DFT results

[MACE-MPA-0 (machine-learned potential)] GaAlIn₂S₆ [R3, no. 146]: B_0 = 72 GPa
[MACE-MPA-0 (machine-learned potential)] Ta8C5 [R-3m]: B_0 = 275 GPa
[SevenNet-0 (machine-learned potential)] Ti₆HfN₇ [C2/m, no. 12]: B_0 = 283 GPa
[PET-OMat-S (machine-learned potential)] AuNi3 [Pmmm]: B_0 = 179 GPa
[PET-MAD-S 1.6+D3(BJ) (machine-learned potential)] BiLiBr₄ [R3̄m, no. 166]: B_0 = 31 GPa
[MACE-MPA-0 (machine-learned potential)] Ti₄CN₃ [P3̄m1, no. 164]: B_0 = 272 GPa
[r2SCAN] HgTe [P3221]: B_0 = 14 GPa; vs expt.: HgTe (4-coordinated): bulk modulus = 42.3 GPa
[MACE-MPA-0 (machine-learned potential)] Si₃GeSn₂ [Cm, no. 8]: B_0 = 63 GPa
[LDA] B3 zinc oxide: B_0 = 158 GPa; vs expt.: ZnO (P63mc): bulk modulus = 141.4 GPa
[PET-OMat-S (machine-learned potential)] ZrMoN₂ [P4/mmm, no. 123]: B_0 = 272 GPa
[PET-OMat-S (machine-learned potential)] ScInN₂ [R3m, no. 160]: B_0 = 127 GPa
[PET-MAD-S 1.6+D3(BJ) (machine-learned potential)] indium monotelluride (InTe) [C2/m, no. 12] (remark: doubtful: it relaxed to a cell whose proportions differ from the given one's by over 8%): B_0 = 24 GPa; vs expt.: InTe (I4/mcm): bulk modulus = 28.7 GPa (high-pressure diffraction)
[PET-OMat-S (machine-learned potential)] manganese selenide (MnSe) [P6₃mc, no. 186] (remark: not the ground state): B_0 = 47 GPa
[GFN1-xTB (tight binding)] boron phosphide (BP) [P6₃/mmc, no. 194]: B_0 = 77 GPa; vs expt.: BP (zinc blende, F-43m): bulk modulus = 173 GPa (elastic measurements)
[PBEsol] bcc tungsten: B_0 = 325 GPa; vs expt.: bulk modulus = 310 GPa (bcc, 298 K)
[PET-OMat-S (machine-learned potential)] Co₃Fe [Pm3̄m, no. 221]: B_0 = 183 GPa
[PET-MAD-S 1.6+D3(BJ) (machine-learned potential)] Zr₄S₇Se [P3m1, no. 156]: B_0 = 39 GPa
[WC] rock-salt vanadium nitride: B_0 = 339 GPa; vs expt.: VN (B1, Fm-3m): bulk modulus = 268 GPa (film on MgO substrate)
[GFN1-xTB (tight binding)] Ga₄PAs₃ [Pmm2, no. 25]: B_0 = 60 GPa
[MACE-MPA-0 (machine-learned potential)] NbBiLi₂O₆ [R3̄, no. 148]: B_0 = 119 GPa
[PET-OMat-S (machine-learned potential)] CuAuSb₂ [P3̄m1, no. 164]: B_0 = 77 GPa
[MACE-MPA-0 (machine-learned potential)] Hg₃SiTe [Pmmm, no. 47]: B_0 = 33 GPa
[PET-OMAD-S (machine-learned potential)] AlB₄P₅ [Cm, no. 8] (remark: doubtful: the cell isn't fully relaxed): B_0 = 140 GPa
[PW91] Zn₂SSe [R3m, no. 160]: B_0 = 68 GPa